{"formula": "CoNi2Ir", "sg": "Pmm2", "xc": "DFT-r2SCAN", "volume [Å³ per atom]": 11.8}
{"formula": "RbMgPuTe3", "sg": "P21/m", "xc": "r²SCAN+rVV10", "volume [Å³ per atom]": 37.9}
{"formula": "LaRh3P", "sg": "I4mm", "xc": "DFT-r2SCAN", "volume [Å³ per atom]": 17.3}
{"formula": "Ca2Pd4AgGa3", "sg": "P-4m2", "xc": "DFT-r2SCAN", "volume [Å³ per atom]": 18.9}
{"formula": "Hf2ZrBi", "sg": "P4/mmm", "xc": "DFT-r2SCAN", "volume [Å³ per atom]": 22.9}
{"formula": "W2MoCr", "sg": "P4/mmm", "xc": "DFT-r2SCAN", "volume [Å³ per atom]": 14.8}
{"formula": "C10H6Cl4GaNSe2", "sg": "P-1", "xc": "r²SCAN+rVV10", "volume [Å³ per atom]": 14.6, "expt.": "volume 15.53 Å³/atom (295 K, diffraction)"}
{"formula": "Fr4AgBr3", "sg": "Cmmm", "xc": "r²SCAN+rVV10", "volume [Å³ per atom]": 50.8}
{"formula": "K3LiPa2S6", "sg": "C2/m", "xc": "r²SCAN+rVV10", "volume [Å³ per atom]": 26.1}
{"formula": "LaBiSnO6", "sg": "P-31c", "xc": "DFT-r2SCAN", "volume [Å³ per atom]": 15.0}
{"formula": "Mg2Zn3Sn", "sg": "P63/mmc", "xc": "DFT-r2SCAN", "volume [Å³ per atom]": 19.3}
{"formula": "DyNiSi2", "sg": "Cmcm", "xc": "DFT-r2SCAN", "volume [Å³ per atom]": 16.0}